Calculated properties

| formula | symmetry | observed | functional | r2SCAN-calculated gap in the absence of spin-orbit effects [eV] |
|---|---|---|---|---|
| Mg2BiBr | Cmcm | - | r2SCAN meta-GGA | 1.66 |
| LiInThCl6 | P-31c | - | r2SCAN meta-GGA | 3.42 |
| Cs4SnGe3Cl12 | Im-3m | - | r2SCAN meta-GGA | 0.80 |
| LaAsP4 | P2_1/m | - | r2SCAN meta-GGA | 0.27 |
| Ba2Ta6O15(SeO3)2 | C2/m | - | r2SCAN meta-GGA | 3.43 |
| C4H12Cl3N4O2Rh | P-1 | - | r2SCAN meta-GGA | 2.87 |
| trirutile Bi2MgO6 | - | band gap = 1.8 eV (powder, optical band gap) | r2SCAN meta-GGA | 0.10 |
| BeBrCl | Ima2 | - | r2SCAN meta-GGA | 6.36 |
| Na2MgZrSe4 | P2/m | - | r2SCAN meta-GGA | 1.04 |
| KLiZn2O3 | P42/mnm | - | r2SCAN meta-GGA | 2.46 |
| La2CuScS5 | Pnma | - | r2SCAN meta-GGA | 0.72 |
| Cs2ThI4Br2 | C2/m | - | r2SCAN meta-GGA | 3.66 |
| FeAs2 | Pnnm | band gap = 0.2 eV (marcasite, single crystal, electrical resistivity) | r2SCAN meta-GGA | 0.51 |
| Cd2Os(CN)6 | P-31m | - | r2SCAN meta-GGA | 2.96 |
| Cs3Li2CeCl9 | P-3m1 | - | r2SCAN meta-GGA | 0.93 |
| K2SnBr6 | P4/mnc | - | r2SCAN meta-GGA | 1.98 |